DFT results

r2SCAN run on tetragonal Cd₂MgLi [I4/mmm] finished: width of the hyperbolic energy window = 0.00 eV, L* = 95, plasma energy (minimum over polarisation directions) = 7.58 eV
r2SCAN run on monoclinic AlCuSi₂As₄ [Pc] finished: volume per atom = 21 Å³/atom
r2SCAN run on rhombohedral Sr₂GeC₃H₂ [R3̄m] finished: 300 K resistivity of 8-nm-wide square nanowires calculated with the r²SCAN functional = 46.3 uOhm cm
r2SCAN+rVV10 run on rhombohedral K₂SiH₃F₃ [R3m] finished: calculated electronic band gap = 5.7 eV
r2SCAN, of the electrons alone, at long wavelengths run on monoclinic Sn₂NaBr₅ [C2/c] finished: optical birefringence = 0.175, n = 2.198
r2SCAN run on cubic Be₁₅Cu₈Hf₆ [Fm3̄m] finished: fraction of incident solar radiation absorbed by a flat surface = 41 %, plasmonic quality factor −ε1/ε2 at 633 nm = 0.00, reflectance at 633 nm = 57 %, light transmittance τv of a layer of thickness 10 nm under daylight illumination = 20 %, difference in reflectivity between polarization directions at a wavelength of 633 nm = 0 points, ratio of the two largest principal plasma energies (smaller/larger) = 1
r2SCAN+U run on double perovskite Ba2MgWO6 [Fm-3m] finished: volume per atom = 13 Å³/atom [experimental value: volume 13.32 Å³/atom (diffraction)]
r2SCAN run on rhombohedral BiAgS₂ [R3̄m] finished: volumetric mass density = 7.11 g cm⁻³, formation energy ΔEcp relative to the most competing phases = 10 meV atom⁻¹, atomization energy per atom = 3.08 eV per atom [experimental value: BiAgS2 (matildite, P-3m1): density 6.9 g/cm³ (specific gravity of mineral)]
r2SCAN+rVV10 run on triclinic Re₄Se₃S₅ [P1] finished: volume per atom = 19 Å³/atom
r2SCAN run on BiCl3 [Pnma] finished: volume per atom = 28 Å³/atom [experimental value: BiCl3 (Pna21): volume 27.58 Å³/atom (diffraction)]
r2SCAN run on orthorhombic PbTeS₃ [P2₁2₁2₁] finished: ΔHf = -0.2 eV per atom
r2SCAN run on CuSi2I3 [P-3m1] finished: electron effective mass m* = 0.32 m_e
r2SCAN+rVV10, averaged at 300 K run on cubic TlCl [Pm3̄m] finished: average effective mass of holes = 0.46 m_e [experimental value: hole mass 0.98 m_e (along perpendicular to [100], polaron mass, X point, perpendicular to 100, cyclotron resonance)]
r2SCAN+rVV10 run on rhombohedral PtY₂Se₂ [R3̄m] finished: calculated lowest direct bandgap = 0.87 eV
rev-vdW-DF2 run on rhombohedral ZnLiO [R3̄m] finished: magnetic moment per atom = 0.0 Bohr magnetons per atom
r2SCAN+rVV10 run on monoclinic Ga₄CaO₇ [C2/c] finished: volumetric mass density = 4.45 g cm⁻³, formation energy ΔEcp relative to the most competing phases = 27 meV atom⁻¹, atomization energy per atom = 5.20 eV per atom
PBEsol, harmonic run on tetragonal ULi₄O₅ [I4/m] finished: softest optical mode frequency at q = 0 in GGA-PBEsol (negative if unstable) = 190 cm-1, highest zone-centre vibrational frequency in PBEsol neglecting LO–TO splitting = 705 cm-1, PBEsol-calculated frequency of the lowest-lying cell-doubling phonon (negative for an unstable mode) = 76 cm-1, most negative imaginary-mode wavenumber calculated with the PBEsol functional (0 if none) = 0 cm-1, maximum phonon frequency (PBEsol) = 753 cm-1, PBEsol mean phonon frequency ⟨ω⟩ = 332 cm-1
HSE06 run on trigonal Cd₂Mg₄Ba₃As₆ [P31m] finished: calculated electronic band gap = 1.6 eV
PBEsol run on cubic LiSi₈ [P4̄3m] finished: volumetric mass density = 2.33 g cm⁻³, DOS at EF = 0.27 per eV per atom
r2SCAN+D4 run on orthorhombic AsTeI [Pnma] finished: volume per atom = 32 Å³/atom
self-consistent phonons (a learned potential corrected by PBEsol, on DFT's structure as the potential relaxed it when warm) run on NaCd4P3 [R-3m], temperature: 300 finished: lowest static phonon frequency in the supercell at 300 K from SCPH with a PBEsol-corrected machine-learning potential = -15 cm-1, static frequency of the softest cell-doubling phonon at 300 K (SCPH, PBEsol-corrected potential) = 13 cm-1, static frequency of the lowest zone-center optical phonon at 300 K (SCPH, PBEsol-corrected potential) = 41 cm-1, anharmonicity metric σA (SCPH, T = 300 K, relaxed with an MLFF corrected to the PBEsol level) = 0.37, atomic volume at 300 K from SCPH with a PBEsol-corrected machine-learning potential = 22.53 Å³/atom, dynamical stabilization temperature (SCPH, PBEsol-corrected potential) = 1180 K
HSE06 run on tetragonal La₂PbSe₄ [I4̄2d] finished: volume per atom = 27 Å³/atom
r2SCAN, from the optical spectrum run on BaTh4P5 [R-3m] finished: Drude plasma frequency = 3.28 eV
LDA run on CoTe2 [Pnnm] finished: volume per atom = 20 Å³/atom [experimental value: volume 21.60 Å³/atom (diffraction)]
r2SCAN run on gamma-BeCu finished: width of the transparency window above the lowest plasmon = 0.00 eV, width of the hyperbolic energy window = 0.00 eV, chroma √(a*² + b*²) = 10, L* = 98, CIELAB red–green component = -4, CIELAB b* = 9
r2SCAN, of the electrons alone, at long wavelengths run on NaVO3 [R3m] finished: n = 2.269, optical birefringence = 0.343 [experimental value: NaVO3 (β, metamunirite, Pnma): refractive index 1.78 (at 589 nm, least principal value)]
r2SCAN, for the best-conducting or the mean polarisation run on trigonal In₅CdPt₃ [P3m1] (remark: above a zero of ε1 at 2.78 eV that is too damped to count) finished: lowest plasmon excitation energy (polarization-averaged or polarized along the best-conducting direction) = 12.49 eV
HSE06 run on trigonal K₃Nb₃O₁₂B₂ [P31m] finished: calculated lowest direct bandgap = 3.97 eV
r2SCAN run on tetragonal Th₂SbN₂ [I4/mmm] finished: ΔHf = -1.8 eV per atom
r2SCAN run on CsLi4Cl5 [Amm2] finished: magnetic moment per atom = 0.0 Bohr magnetons per atom
r2SCAN run on hexagonal GaCa₂SiC₆ [P6̄m2] finished: ΔHf = -0.2 eV per atom
r2SCAN run on tetragonal TlHg₂Y [P4/mmm] finished: volume per atom = 25 Å³/atom